At the PET-MAD-S 1.6 (machine-learned potential) level, SnHgAg₂S₂Te₂ [Fmm2, #42] shows an E_form of -0.23 eV per atom.
At the GFN1-xTB (tight binding) level, alpha-tin [Fd-3m, #227] shows a polycrystalline shear modulus in the Voigt-Reuss-Hill approximation of 17.07 GPa, an isotropic Young's modulus in the Voigt–Reuss–Hill (VRH) scheme of 46.70 GPa, an elastic constant C11 of 74.56 GPa, an elastic constant C12 of 50.91 GPa, an elastic constant C44 of 21.84 GPa and a νH of 0.368. As measured, Sn (Fd-3m) has a C11 of 69 GPa (inelastic neutron scattering), a C12 of 29 GPa (diamond) and a C44 of 36.2 GPa (inelastic neutron scattering). As measured, Sn (I41/amd) has a shear modulus of 21 GPa (polycrystal, rolled) and a Poisson's ratio of 0.33 (293 K, annealed). As measured, Sn (β, I41/amd) has a Young's modulus of 50 GPa.
According to rev-vdW-DF2, monoclinic tantalum ditelluride [C2/m, #12] has a volume per atom of 26.4 Å³/atom. In experiments on it, the volume is 26.32 Å³/atom (diffraction).
According to DFT (PBEsol), Al₆Co₆Ti [Immm, #71] (+2% biaxial strain parallel to (001)) has a DOS near EF (about ±0.4 eV) of 1.057 states/eV per atom, a spin polarization near the Fermi level of -37.21 %, a max. atomic spin moment ms of 0.836 μB, a strain energy of 8.478 meV/atom and a mean biaxial stress (tension positive) of 5.298 GPa.
According to r2SCAN meta-GGA, Mg₂CuSrF₈ [Cmmm, #65] has a density ρ of 3.747 g cm⁻³, a mean nearest-neighbor separation of 2.018 Å, a lattice parameter a of 6.744 Å, a lattice constant b of 7.169 Å, a cell length c of 6.449 Å and a ⟨d⟩ from the Mg site to its 6 NNs of 2.024 Å.
At the r2SCAN meta-GGA level, AlGa₆P₃As₄ [Imm2, #44] shows a volume per atom of 21.7 Å³/atom.
At the SOGGA level, CuNi₅Sb₂ [R-3m, #166] (remark: doubtful: it includes the strain energy of another functional's geometry) shows an E_form of -0.18 eV per atom.
At the r2SCAN meta-GGA level, PtIr₃Ba₂ [C2/c, #15] shows a volume per atom of 20.6 Å³/atom.
According to DFT-LDA, carbonyl sulfide [R3m, #160] (at 3 GPa) has a lowest optical-branch frequency at the BZ center (negative for an imaginary mode) of 162.7 cm-1.
At the r2SCAN+rVV10 level, Ge2SnC2 [Imm2] shows a lattice parameter a of 3.044 Å, a lattice constant b of 3.429 Å, a cell length c of 31.41 Å, a density ρ of 5.834 g cm⁻³ and a mean nearest-neighbor separation of 2.011 Å.
At the DFT-LDA level, Mo₂CrO₈ [P-3m1, #164] shows a DOS near EF (about ±0.4 eV) of 0.294 states/eV per atom, a spin polarization near the Fermi level of 98.04 % and a max. atomic spin moment ms of 1.703 μB.
According to BEEF-vdW, MgLaNi [C2/m] (at 2 GPa) has a DOS near EF (about ±0.2 eV) of 0.886 states/eV per atom.